Calculated properties

formula & symmetry & case & measured & method & result \\
\hline
cubic Be5 Pt1 & F$\bar{4}$3m & - & - & r2SCAN meta-GGA & computed minimum direct band gap 0.80 eV \\
spinel Cu$_{2}$GeO$_{4}$ & - & - & - & r2SCAN+rVV10 & compression modulus 124 GPa \\
hexagonal Al3 Hf5 N1 & P6$_{3}$/mcm & He interstitial (He$_{i}$) & - & r2SCAN meta-GGA & binding energy of an extra helium atom to the host lattice -2.67 eV; ΔV on adding one He atom 4.7 Å³; change in total magnetic moment of the cell on adding one He atom 0.00 Bohr magnetons \\
monoclinic Cd3 S1 Se2 & Cc & - & - & r2SCAN+rVV10 & ρ 5.36 g/cc; energy relative to competing phases 3 meV atom⁻¹; atomization energy per atom 2.82 eV/atom \\
triclinic Cu1 O8 Sm1 W2 & P$\bar{1}$ & - & volume = 12.82 Å³/atom (diffraction) & r2SCAN meta-GGA & cell volume per atom 13 Å³/atom \\
hexagonal Ga1 Ti2 & P6$_{3}$/mmc & - & - & revTPSS & ρ 5.84 g/cc; Fermi-level density of states 1.19 per eV per atom \\
rhombohedral Ge1 Sb2 Se4 & R3m & - & - & HSE06 hybrid DFT & computed electronic band gap 0.3 eV \\
trigonal As4 Ca3 Pd2 Zn2(0001) & P$\bar{3}$m1 & - & - & RPBE & ΔE_H (RPBE) 0.35 eV \\
VSe5 & Cmcm & (010) surface & - & r2SCAN+rVV10 & workfunction 4.5 eV \\
orthorhombic InOF (indium oxide fluoride) & Fddd & - & volume = 12.48 Å³/atom (diffraction) & r2SCAN meta-GGA & cell volume per atom 13 Å³/atom \\
Ba2PdAl & R3m & (0001) surface & - & r2SCAN+rVV10 & γ$_{surf}$ 0.3 J m-2 \\
Ti3GaC2 & P63/mmc & (10-10) surface & - & the study of adsorption in HSE06 (starting from r2SCAN's structures) & energy of adsorption of OH from the Heyd–Scuseria–Ernzerhof (HSE06) functional -1.309 eV \\
CrHfTe4 & P2/m & - & - & r2SCAN+rVV10, from the Fermi surface & mean plasma frequency 3.13 eV \\
orthorhombic S1 Si2(010) & Cmcm & - & - & r2SCAN+rVV10 & γ$_{surf}$ 0.1 J m-2 \\
trigonal ordered CdSe$_{0.8}$S$_{0.2}$ & P3m1 & - & - & derived from HSE06, and from the study of doping limits (r2SCAN, against HSE06's band edges) & energy difference between the n-type and p-type doping limits 2.67 eV \\
tetragonal ordered MgTe$_{0.25}$Se$_{0.5}$S$_{0.25}$(100) & P$\bar{4}$m2 & - & - & HSE06, as a correction to r2SCAN+rVV10 & ionization energy (HSE06) 6.08 eV; electron affinity (EA) from the HSE06 hybrid functional 3.27 eV \\
V5Ge3 & I4/mcm & compare: elements & band gap = 0 eV (metallic, no gap) & RPBE & bandgap computed using the RPBE functional 0.00 eV \\
Cu16Cd7PdO32 & I-4 & - & - & r2SCANh & formation energy -0.8 eV/atom \\
hexagonal Al3 Cu1 Ge2 Sc3(10$\bar{1}$0) & P$\bar{6}$2m & - & - & r2SCAN meta-GGA & workfunction 3.4 eV \\
rhombohedral Al$_{2}$Se$_{3}$ (dialuminum triselenide) & R$\bar{3}$m & - & Al2Se3 (hexagonal): formation enthalpy = -567 kJ/mol (298.15 K) & r2SCAN+D4 & formation energy -0.9 eV/atom \\
tetragonal Ca1 Fe1 Si1 & P4/nmm & - & - & r2SCAN meta-GGA & ρ 3.57 g/cc; energy relative to competing phases 50 meV atom⁻¹; atomization energy per atom 4.17 eV/atom; Fermi-level density of states 0.09 per eV per atom \\
tetragonal In2 P4 Sn1 Zn1 & I$\bar{4}$2m & - & - & HSE06+D3 & cell volume per atom 23 Å³/atom \\
rhombohedral Al3 Co14 Pr2(11$\bar{2}$0) & R$\bar{3}$m & - & - & r2SCAN meta-GGA & γ$_{surf}$ 1.7 J m-2 \\
cubic La1 O4 Pd3(211) & Pm$\bar{3}$n & - & - & r2SCAN meta-GGA & workfunction 4.5 eV \\